DFT results

Calculations on CrInTe4 in P2/m (-1.5% uniaxial strain along [010]) with HSE06 yield a volume of 29.7 Å³ per atom.
Calculations on MgHfNbC in No. 10 with r²SCAN yield a B0 of 110 GPa.
Calculations on Be2Cd3SSe4 in I-4m2 (+1.5% biaxial strain in the (001) plane) with OFR2 yield a me* of 0.14 m₀.
Calculations on In2Bi3Sb in P-6m2 (-4.5% uniaxial strain along [0001]) with PBEsol (remark: doubtful: the k-mesh, or the interpolation on it, may be too coarse) yield an average DOS within approximately ±0.2 eV of the Fermi level of 0.461 states/eV per atom, an energy relative to the unstrained structure of 22.51 meV atom⁻¹ and a longitudinal stress in uniaxial tension (+) or compression (−) of -6.473 GPa.
Calculations on Lu8AsP3Sb4 in No. 139 with PET-OMat-S (machine-learned potential) yield a C44 of 30.88 GPa, a Poisson's ratio (Voigt–Reuss–Hill average) of 0.243, a longitudinal sound velocity vl (polycrystalline) of 3.942 km s⁻¹, an isotropic aggregate VS of 2.298 km s⁻¹ and a Debye temperature from elastic wave velocities of 259.1 K.
Calculations on C2H7N3S2 in No. 2 (pressurized to 1 GPa) with r2SCAN+D3(BJ) yield a unit-cell parameter a of 4.562 Å, a lattice constant b of 6.926 Å, a c of 8.415 Å, a density ρ of 1.766 g/cm^3, an average nearest-neighbor distance of 1.191 Å and a shortest N–neighbor distance in the first coordination shell of 1.028 Å.
With LAK, we obtain for W2FeB2 in No. 127 (remark: doubtful) a volume of 10.8 Å³ per atom.
With optB88-vdW, we obtain for β-chromic phosphate ((110)-layered antiferromagnetic order) a maximum local spin moment of 2.753 μB. As measured, CrPO4 (Cmcm) has an ordered moment of 2.55 μB (for Cr, 5 K, powder neutron diffraction).
With PBEsol, we obtain for MnAu2 in No. 12 (at the lattice parameters of MnPd2) a net spin moment of 0.00 μB/atom. When unstrained MnAu2 (tetragonal, I4/mmm) is measured, the saturation moment per atom is 1.16 μB (in a saturating field, field-induced ferromagnetic state, extrapolated to infinite field and 0 K, magnetization).
Calculations on MnCr4Al in No. 216 with MGGAC yield an average DOS within approximately ±0.2 eV of the Fermi level of 0.750 states/eV per atom, a spin polarisation near the Fermi level of 26.03 % and a maximum local spin moment of 3.281 μB.
Calculations on SiN2 in Pa-3 (-1.2% biaxial strain in the (001) plane) with SCAN+rVV10 (remark: doubtful) yield a hole effective mass (harmonic mean over directions) of 0.708 m₀.
With vdW-DF, we obtain for SrCaIrRh3 in R3m (+3% biaxial strain in the (11-20) plane) an average DOS within approximately ±0.2 eV of the Fermi level of 1.106 states/eV per atom.
With PET-MAD-S 1.6 (machine-learned potential), we obtain for LiIn3As2S2 in P-4m2 a Voigt–Reuss–Hill shear modulus of 22.98 GPa, a Young's modulus E in the Hill approximation of 59.19 GPa, a C11 of 90.80 GPa, a C12 of 21.98 GPa, a C13 of 35.96 GPa and a C33 of 55.14 GPa.
Calculations on Hg3STe2 in No. 44 with vdW-DF2 yield a Voigt–Reuss–Hill shear modulus of 9.12 GPa, a Young's modulus E in the Hill approximation of 24.76 GPa, a Poisson's ratio (Voigt–Reuss–Hill average) of 0.358, a longitudinal sound velocity vl (polycrystalline) of 2.487 km s⁻¹, an isotropic aggregate VS of 1.171 km s⁻¹ and a Debye temperature from elastic wave velocities of 117.7 K.
With HSE06, we obtain for orthorhombic magnesium silicon nitride in No. 33 (pressurized to 4 GPa) a calculated bandgap energy of 5.79 eV. In experiments on MgSiN2 (wurtzite-type superstructure, orthorhombic, Pna21) at ambient pressure, the band gap is 5.6 eV (powder, X-ray absorption and emission spectroscopy).
Calculations on Ta3W2Ni in No. 65 with PBEsol yield a volume of 15.8 Å³ per atom.